Simulation summary

According to HSEsol, AgSSb (C2/m) (at 4.5 GPa) has a cell volume per atom of 21.1 Å³/atom.
At the PBEsol level, B5N4Sb (I-4m2) shows a cell volume per atom of 8.2 Å³/atom.
At the PBEsol level, AuInTe2 (P1) ((001)-plane biaxial strain: -0.8%) shows a cell volume per atom of 29.4 Å³/atom.
According to LDA, Au2GeS4Zn (I-4) has a cell volume per atom of 20.4 Å³/atom.
According to r2SCAN+SOC, A15 V3Au (Pm-3n) has a cell volume per atom of 14.1 Å³/atom. In the lab, V3Au (Pm-3m) shows a volume of 15.57 Å³/atom (diffraction).
According to LDA, SnSi4 (C2/m) has a cell volume per atom of 22.3 Å³/atom.
According to PET-MAD-S 1.6+D3(BJ) (machine-learned potential), ClF2K (C2/m) (remark: doubtful: it relaxed to a cell whose proportions differ from the given one's by over 8%) has a cell volume per atom of 20.3 Å³/atom.
At the PBEsol level, Au5Cr2Ir (I4/mmm) shows a cell volume per atom of 15.8 Å³/atom.
At the r2SCAN level, CdMg3S2Te3Zn (Cm) ((001)-plane biaxial strain: -1.6%) shows a cell volume per atom of 28.0 Å³/atom.
According to PBEsol, NiB2 (Pmmn) has a cell volume per atom of 7.8 Å³/atom.
According to HSE06, PdTaZn2 (P4/mmm) has a cell volume per atom of 15.1 Å³/atom.
According to r2SCAN, Cl2Fe2OS2Sr2 (I4/mmm) (-2% strain applied along the [001] axis) has a cell volume per atom of 19.1 Å³/atom.
According to PBEsol, zincblende CdS (+1% strain applied along the [110] axis) has a cell volume per atom of 24.9 Å³/atom. Measurements on unstrained CdS (F-43m) find a volume of 24.81 Å³/atom (diffraction).
At the rVV10 level, Pb3S4Sn (Amm2) ((001)-plane biaxial strain: +0.8%) shows a cell volume per atom of 26.9 Å³/atom.
According to PET-OMAD-S+D3(BJ) (machine-learned potential), S3SiTl (P-31m) ((0001)-plane biaxial strain: +0.5%) has a cell volume per atom of 20.9 Å³/atom.
At the LDA level, Ca2Cl2S (P-3m1) shows a cell volume per atom of 23.8 Å³/atom.